First-principles data

compound; symmetry; method; a-axis length [Å]; unit cell dimension b [Å]; unit-cell parameter c [Å]; experimental value
CsCuZrSe₃ (cesium copper zirconium selenide); Cmcm, #63; DFT (r2SCAN); 3.929; 16.11; 10.26; a = 3.903 Å (153 K, on the paper's own axes)